Computed values

DFT (PBEsol) run on Lu (space group P63/mmc), +1% uniaxial strain along [0001] finished: mean density of states in a window of roughly ±0.2 eV centred on EF = 1.632 states/eV per atom, average Fermi velocity = 3.232 10⁵ m/s, free-carrier plasma energy averaged over all directions = 4.350 eV, Drude plasma frequency for light polarized in the basal plane = 3.688 eV, ħω_p,c = 5.438 eV, mean ρ0 × λ over crystal directions = 9.372 10⁻¹⁶ Ω m²
DFT-LDA run on Pt (space group Fm-3m), +1.5% uniaxial strain along [110] finished: mean density of states in a window of roughly ±0.2 eV centred on EF = 1.711 states/eV per atom, average Fermi velocity = 4.472 10⁵ m/s, free-carrier plasma energy averaged over all directions = 9.046 eV, mean ρ0 × λ over crystal directions = 3.412 10⁻¹⁶ Ω m², strain energy Es = 1.837 meV atom⁻¹, axial stress under uniaxial loading (tensile positive) = 2.545 GPa [observed: unstrained Pt (Fm-3m): plasma energy 5.1 eV]
RPBE run on Ti₂CGe MAX phase (space group P6₃/mmc), [0001] axis strained by +1.5%, remaining dimensions unchanged finished: mean density of states in a window of roughly ±0.2 eV centred on EF = 0.435 states/eV per atom, strain energy Es = 2.430 meV atom⁻¹, axial stress under uniaxial loading (tensile positive) = 3.892 GPa
optB88-vdW run on Au₂InSb (space group P6̄m2) finished: mean density of states in a window of roughly ±0.2 eV centred on EF = 0.381 states/eV per atom, average Fermi velocity = 8.953 10⁵ m/s
optB88-vdW run on AgCuRu (space group P3m1), on the lattice of AgCuAl finished: mean density of states in a window of roughly ±0.2 eV centred on EF = 1.120 states/eV per atom, average Fermi velocity = 3.484 10⁵ m/s
r2SCAN+SOC run on NbTaTiC₃ (space group I4mm) finished: mean density of states in a window of roughly ±0.2 eV centred on EF = 0.309 states/eV per atom, free-carrier plasma energy averaged over all directions = 6.687 eV, Drude plasma frequency for light polarized in the basal plane = 6.657 eV, ħω_p,c = 6.747 eV, mean ρ0 × λ over crystal directions = 8.636 10⁻¹⁶ Ω m², ρλ figure of merit for basal-plane transport = 8.809 10⁻¹⁶ Ω m²
DFT-LDA run on AlPtRuNb (space group P4mm) finished: mean density of states in a window of roughly ±0.2 eV centred on EF = 0.692 states/eV per atom, average Fermi velocity = 4.063 10⁵ m/s
DFT (r2SCAN) run on L12 InPt₃ (space group Pm3̄m) finished: mean density of states in a window of roughly ±0.2 eV centred on EF = 0.725 states/eV per atom, average Fermi velocity = 4.133 10⁵ m/s, free-carrier plasma energy averaged over all directions = 5.014 eV, mean ρ0 × λ over crystal directions = 9.647 10⁻¹⁶ Ω m²
DFT (PBE) run on rocksalt LaTe, under an applied pressure of 4.5 GPa finished: mean density of states in a window of roughly ±0.2 eV centred on EF = 0.657 states/eV per atom, average Fermi velocity = 6.724 10⁵ m/s, free-carrier plasma energy averaged over all directions = 5.100 eV, mean ρ0 × λ over crystal directions = 13.46 10⁻¹⁶ Ω m²
DFT (PBE) run on Ta2VCN2 (space group P3m1) finished: mean density of states in a window of roughly ±0.2 eV centred on EF = 0.494 states/eV per atom
DFT-LDA run on face-centered cubic Ti, under an applied pressure of 12 GPa finished: mean density of states in a window of roughly ±0.2 eV centred on EF = 1.484 states/eV per atom, average Fermi velocity = 4.030 10⁵ m/s, free-carrier plasma energy averaged over all directions = 6.750 eV, mean ρ0 × λ over crystal directions = 4.699 10⁻¹⁶ Ω m² [observed: Ti (P63/mmc) at ambient pressure: plasma energy 2.52 eV (Drude fit by eye to infrared optical constants)]
DFT (r2SCAN) run on AlCu₂Ni (space group F4̄3m) finished: mean density of states in a window of roughly ±0.2 eV centred on EF = 0.383 states/eV per atom, average Fermi velocity = 8.411 10⁵ m/s, free-carrier plasma energy averaged over all directions = 8.006 eV, mean ρ0 × λ over crystal directions = 6.686 10⁻¹⁶ Ω m²
DFT (PBE) run on CaCuO2 (space group P4/mmm), +2% biaxial strain in the (100) plane, other dimensions held finished: mean density of states in a window of roughly ±0.2 eV centred on EF = 0.180 states/eV per atom, average Fermi velocity = 6.599 10⁵ m/s, strain energy Es = 7.725 meV atom⁻¹, average in-plane stress (σxx + σyy)/2 (tensile > 0) = 4.760 GPa
DFT-LDA run on Nb3Ir (space group Pm-3n) finished: mean density of states in a window of roughly ±0.2 eV centred on EF = 0.684 states/eV per atom
DFT (PBEsol) run on TaWCSi (space group Pmm2) finished: mean density of states in a window of roughly ±0.2 eV centred on EF = 0.410 states/eV per atom, average Fermi velocity = 4.132 10⁵ m/s, shear modulus (VRH average) = 97.43 GPa, aggregate Young's modulus Y (VRH) = 258.2 GPa, free-carrier plasma energy averaged over all directions = 4.268 eV, mean ρ0 × λ over crystal directions = 14.65 10⁻¹⁶ Ω m²
DFT (PBE) run on Al3N2P (space group P3m1) finished: mean density of states in a window of roughly ±0.2 eV centred on EF = 0.111 states/eV per atom
DFT (PBEsol) run on SbB3N4 (space group P-43m) finished: mean density of states in a window of roughly ±0.2 eV centred on EF = 0.357 states/eV per atom
DFT (PBE) run on TaMo3 (space group P4/mmm) (remark: doubtful) finished: mean density of states in a window of roughly ±0.2 eV centred on EF = 0.520 states/eV per atom
DFT (PBEsol) run on TiP-type ZrAs (space group P6₃/mmc), under an applied pressure of 8 GPa finished: mean density of states in a window of roughly ±0.2 eV centred on EF = 0.273 states/eV per atom
rev-vdW-DF2 run on Ta₂MoC₃ (space group P3̄m1) finished: mean density of states in a window of roughly ±0.2 eV centred on EF = 0.402 states/eV per atom
rev-vdW-DF2 run on delta-Pd2Al3 (space group P-3m1) finished: mean density of states in a window of roughly ±0.2 eV centred on EF = 0.235 states/eV per atom
DFT-LDA run on D022 Ga₃Nb, biaxial ε∥ = -0.75%, (001) plane finished: mean density of states in a window of roughly ±0.2 eV centred on EF = 0.158 states/eV per atom, average Fermi velocity = 3.725 10⁵ m/s, strain energy Es = 2.015 meV atom⁻¹, average in-plane stress (σxx + σyy)/2 (tensile > 0) = -2.868 GPa
DFT (PBE) run on TiVCN (space group P3m1) finished: mean density of states in a window of roughly ±0.2 eV centred on EF = 0.769 states/eV per atom, average Fermi velocity = 2.186 10⁵ m/s, spin polarization P close to the Fermi level = 18.85 %, maximum atom-resolved spin moment = 0.265 μ_B
DFT (PBEsol) run on AuMg (space group P4/nmm), cell parameters taken from TiAu finished: mean density of states in a window of roughly ±0.2 eV centred on EF = 0.310 states/eV per atom, average Fermi velocity = 9.624 10⁵ m/s, free-carrier plasma energy averaged over all directions = 7.938 eV, Drude plasma frequency for light polarized in the basal plane = 8.163 eV, ħω_p,c = 7.467 eV, mean ρ0 × λ over crystal directions = 9.026 10⁻¹⁶ Ω m²
DFT (r2SCAN) run on gamma AlTi finished: mean density of states in a window of roughly ±0.2 eV centred on EF = 0.781 states/eV per atom, average Fermi velocity = 4.149 10⁵ m/s, free-carrier plasma energy averaged over all directions = 4.989 eV, Drude plasma frequency for light polarized in the basal plane = 5.176 eV, ħω_p,c = 4.593 eV, mean ρ0 × λ over crystal directions = 9.144 10⁻¹⁶ Ω m²
SCAN run on D03 Mg₃La finished: mean density of states in a window of roughly ±0.2 eV centred on EF = 0.468 states/eV per atom
RPBE run on Cu (space group Fm3̄m), biaxial ε∥ = +2.25%, (001) plane finished: mean density of states in a window of roughly ±0.2 eV centred on EF = 0.301 states/eV per atom, average Fermi velocity = 11.14 10⁵ m/s, free-carrier plasma energy averaged over all directions = 8.902 eV, Drude plasma frequency for light polarized in the basal plane = 8.925 eV, ħω_p,c = 8.855 eV, mean ρ0 × λ over crystal directions = 6.980 10⁻¹⁶ Ω m² [observed: unstrained Cu (Fm-3m): plasma energy 9.3 eV (bulk), plasma energy 9.3 eV (bulk, Drude parameter), plasma energy 8.88 eV (Drude fit to measured dielectric function)]
PBE+SOC run on CuPt (space group I4₁/amd) finished: mean density of states in a window of roughly ±0.2 eV centred on EF = 0.678 states/eV per atom, average Fermi velocity = 2.464 10⁵ m/s
DFT (r2SCAN) run on AuScGe (space group P6₃mc), biaxial ε∥ = -3%, (0001) plane (remark: doubtful) finished: mean density of states in a window of roughly ±0.2 eV centred on EF = 0.156 states/eV per atom
DFT (r2SCAN) run on IrCu₂Nb (space group P4/mmm), cell parameters taken from NbRu₂Ir finished: mean density of states in a window of roughly ±0.2 eV centred on EF = 0.942 states/eV per atom, average Fermi velocity = 3.414 10⁵ m/s, free-carrier plasma energy averaged over all directions = 5.105 eV, Drude plasma frequency for light polarized in the basal plane = 5.661 eV, ħω_p,c = 3.753 eV, mean ρ0 × λ over crystal directions = 7.981 10⁻¹⁶ Ω m²
DFT (PBE) run on NiRuAl (space group P3m1) finished: mean density of states in a window of roughly ±0.2 eV centred on EF = 0.932 states/eV per atom, average Fermi velocity = 2.421 10⁵ m/s
PBE+D3 run on CrB-type CaSi (space group Cmcm), biaxial ε∥ = +0.8%, (001) plane finished: mean density of states in a window of roughly ±0.2 eV centred on EF = 0.431 states/eV per atom, average Fermi velocity = 4.007 10⁵ m/s, strain energy Es = 1.148 meV atom⁻¹, average in-plane stress (σxx + σyy)/2 (tensile > 0) = 0.952 GPa